Task: estimate the r2SCAN result for TiCuBi (P4/nmm).
Answer: heat of formation 0.11 eV per atom

Task: estimate the r2SCAN result for FePtSi (iron platinum silicide) (Pnma, no. 62).
Answer: maximum atomic magnetic moment μ_max 2.64 μ_B, saturation magnetization 0.00 T, magnitude of the spin polarization at the Fermi level 0.00 % and energetic preference for ferromagnetism over the lowest-lying alternative ordering -17.2 meV per magnetic atom

Q: What does r2SCAN give for the Ti-Mo-Tc compound TiMoTc (Cmmm, no. 65)?
A: The mean formation energy of a set of vacancies is 2.65 eV.

Q: What does HSE06 give for Al2CS (I-42d, no. 122)?
A: The theoretical minimum direct band gap is 2.52 eV.

Task: estimate the r2SCAN result for K5Hf12N18 (potassium hafnium nitride) (P2/m, no. 10).
Answer: average volume per atom 14.3 Å³/atom

Q: What does r2SCAN give for ordered Hf0.75Zr0.25O2 (P-1, no. 2)?
A: The magnetic moment per atom is 0.00 μ_B/atom.

Task: estimate the HSEsol result for ordered Mg0.5Cd0.5SnP2 (I-4, no. 82).
Answer: heat of formation -0.26 eV per atom

Task: estimate the r2SCAN result for Co2Ni5Ga4Sb4 (cobalt nickel gallium antimonide) (R-3m, no. 166).
Answer: bulk modulus B0 138 GPa

Task: estimate the r2SCAN+rVV10 result for Na5WSbSe8 (Fdd2, no. 43).
Answer: theoretical VBM–CBM gap 1.70 eV

Q: What does r2SCAN give for the (101) surface of Pr3Sm2Ge3 (P4/m)?
A: The E_vac − EF is 2.92 eV.

Task: estimate the r2SCAN result for Tl2AlCl9 (thallium aluminum chloride) (C222_1, no. 20).
Answer: magnetic moment per atom 0.00 μ_B/atom

Q: What does r2SCAN give for Nb7C3N6 (P-31m, no. 162)?
A: The modulus of rigidity (G) is 146 GPa and the E is 364 GPa.

Task: estimate the HSE06 result for BaMg2N2 (barium magnesium nitride) (P-3m1, no. 164).
Answer: theoretical VBM–CBM gap 1.93 eV

Q: What does r2SCAN+U+rVV10 give for Cu3Ge4O10(OH)2 (P-1, no. 2)?
A: The modulus of rigidity (G) is 28 GPa and the E is 70 GPa.

Task: estimate the HSEsol result for α-Ag3VO4.
Answer: average volume per atom 14.3 Å³/atom
As measured, it has a volume of 14.58 Å³/atom (100 K, diffraction).

Q: What does r2SCAN give for B4As3P(114) surface (I-42m, no. 121) (remark: may be polar)?
A: The surface energy γ is 1.95 J m-2.

Q: What does r2SCAN give for pyrite-type PtN2(320) surface (remark: may be polar)?
A: The surface energy γ is 2.68 J m-2.

Q: What does r2SCAN0 give for Sr8Ca7CrO16 (strontium calcium chromium oxide) (Cm, no. 8)?
A: The average volume per atom is 15.1 Å³/atom.

Q: What does r2SCAN give for the (103) facet of Sc-Hf-Ta-Os compound Sc5Hf2Ta3Os10 (I4/mmm, no. 139)?
A: The surface energy γ is 3.06 J m-2.

Q: What does PBE0 give for CaLuScO4 (Pnma)?
A: The average volume per atom is 12.4 Å³/atom.

Task: estimate the r2SCAN+rVV10 result for pyrite-type PtBi2 (Pa-3, no. 205) (spin-restricted).
Answer: mass per unit volume 13.29 g/cm³, E_coh 3.97 eV per atom and DOS(EF) 0.27 per eV per atom
As measured, PtBi2 (pyrite, Pa-3) has a density of 13.526 g/cm³ (298 K).

Q: What does r2SCAN+rVV10 give for CuSn2As3 (copper tin arsenide) (I-4m2, no. 119)?
A: The bulk modulus B0 is 64 GPa.

Task: estimate the r2SCAN result for the (112) facet of Nb4O (niobium oxide) (I4/mmm, no. 139).
Answer: E_vac − EF 4.41 eV

Q: What does r2SCAN give for Co2ZrGe (cobalt zirconium germanide) (Pnma, no. 62)?
A: The modulus of rigidity (G) is 57 GPa and the E is 152 GPa.